Q: What does HSE06 give for trigonal RbK3Na2P2 (No. 156) (in the RbK3Na2As2 lattice)?
A: The calculated Eg^dir is 0.763 eV.

Task: estimate the LDA result for rhombohedral AuYTe2 (No. 160).
Answer: DOS within ~0.2 eV of EF 0.620 states/eV per atom and mean Fermi speed 2.108 10⁵ m/s

Task: estimate the HSE06 result for rhombohedral BaBi2S4 (No. 166).
Answer: calculated Eg^dir 1.671 eV

Task: estimate the LDA result for Cd2Si2PSbAs2 (C2).
Answer: volume per atom 24 Å3/atom

Q: What does PBEsol give for tetragonal Mg2AgInSe4 (No. 121) (at a pressure of 1 GPa)?
A: The volume per atom is 26 Å3/atom.

Task: estimate the PET-MAD-S 1.6 (machine-learned potential) result for tetragonal Ca3PdAg2 (No. 123) (remark: without LO-TO splitting).
Answer: highest optical phonon frequency at Γ 209 cm⁻¹

Q: What does HSE06 give for Cd5SSeTe3 (R3m) (on the lattice of Hg5SSeTe3)?
A: The calculated bandgap is 1.0 eV.

Q: What does LDA give for trigonal HfZr4VN6 (No. 156) (remark: not the ground state; doubtful: it includes the strain energy of another functional's geometry)?
A: The E_f is -2.0 eV per atom.

Task: estimate the Stillinger-Weber (force field) result for cinnabar CdTe.
Answer: volume per atom 32 Å3/atom
In the lab, CdTe (F-43m) shows a volume of 34.01 Å³/atom (diffraction).

Q: What does MACE-MPA-0 (machine-learned potential) give for PtNiCu6 (P4/mmm)?
A: The shear modulus (VRH average) is 57.90 GPa, the aggregate Young's modulus Y (VRH) is 154.1 GPa, the stiffness matrix element C11 is 192.6 GPa, the stiffness matrix element C12 is 130.2 GPa, the stiffness matrix element C13 is 132.5 GPa and the stiffness matrix element C33 is 185.6 GPa.

Q: What does rVV10 give for orthorhombic PtNO2F6 (No. 65) (at a pressure of 1.5 GPa)?
A: The DOS within ~0.2 eV of EF is 0.653 states/eV per atom, the electron spin polarization in an energy window around EF is -75.59 % and the largest atomic spin magnetic moment is 0.401 μB.

Task: estimate the r2SCAN+SOC result for hexagonal TiWCAs (No. 186).
Answer: volume per atom 13 Å3/atom